First-principles data

When cubic F3HgMg in Pm-3m is calculated with GGA-PBEsol, the volume is 13 Å^3/atom. When NZP-type CaO24P6Ti4 (+1.5% uniaxial strain parallel to [0001]) is calculated with GGA-PBEsol, the calculated band gap Eg is 2.9 eV. We ran PET-OMat-S (machine-learned potential) on LaEuP2O8 in I-4m2 and found that its volume is 14 Å^3/atom. When orthorhombic O5SbTa in Cmmm is calculated with GGA-PBEsol, the volume is 19 Å^3/atom. When orthorhombic Al5As4InSb2 in Pmm2 is calculated with GGA-PBEsol, the formation enthalpy is -0.3 eV per atom. We ran GGA-PBEsol on monoclinic Ni3PdSi4 in Pm and found that its lattice parameter a is 5.207 Å, its length of lattice vector b is 3.393 Å, its lattice constant c is 5.671 Å, its mass per unit volume is 6.543 g cm⁻³, its avg. NN distance rNN is 2.298 Å and its conventional-cell β is 90.29 °. When tetragonal AgHgO in P4/mmm is calculated with GGA-PBE, the mass per unit volume is 9.533 g cm⁻³, the avg. NN distance rNN is 2.290 Å, the lattice parameter a is 3.622 Å, the lattice constant c is 4.308 Å and the mean Hg-site bond distance (CN = 4) is 2.561 Å. We ran GGA-PBEsol on monoclinic LiSbSe2 in Cm and found that its volume is 23 Å^3/atom. We ran GGA-PBE on rhombohedral CdGaInO4 in R3m and found that its lowest optical-branch frequency at the BZ center (negative for an imaginary mode) is 64.91 1/cm. We ran GGA-PBEsol on cubic ErPbZn in F-43m (-3% equibiaxial strain in (001)) (remark: not the ground state) and found that its average DOS within approximately ±0.2 eV of the Fermi level is 2.293 states/eV per atom, its Fermi-surface average of vF is 0.794 10⁵ m/s, its spin polarisation near the Fermi level is -89.86 %, its largest local magnetic moment (spin contribution) is 2.348 μ_B, its strain energy per atom is 15.79 meV/atom and its mean biaxial stress (tension positive) is -3.644 GPa. When monoclinic ordered GeS0.25Se0.75 in Pm (+2% uniaxial strain parallel to [100]) is calculated with r²SCAN+rVV10, the maximum first-shell Ge–neighbour separation r_max is 2.573 Å and the average transverse strain is -0.474 %. We ran GGA-PBE on triclinic ordered Zr0.25Ti0.75O2 in P1 (in the unit cell of Hf3ZrO8) and found that its calculated band gap Eg is 2.4 eV. We ran SevenNet-0 (machine-learned potential) on a sheet of PbSnCl4 (+4% uniaxial strain along a shortest lattice vector) and found that its strain energy per atom is 3.202 meV/atom and its uniaxial membrane stress (negative in compression) is 0.505 N/m. When L12 GaPt3 is calculated with PET-OMat-S (machine-learned potential), the volume is 15 Å^3/atom. Measurements on GaPt3 (P4/mbm) find a volume of 14.76 Å³/atom (diffraction). When monoclinic PtS4Sn in P2/m is calculated with PBE+D3(BJ), the volume is 20 Å^3/atom. When monoclinic CdS3Se3Zn5 in Cm (-1.5% equibiaxial strain in (001)) is calculated with Stillinger-Weber (force field), the volume is 22 Å^3/atom.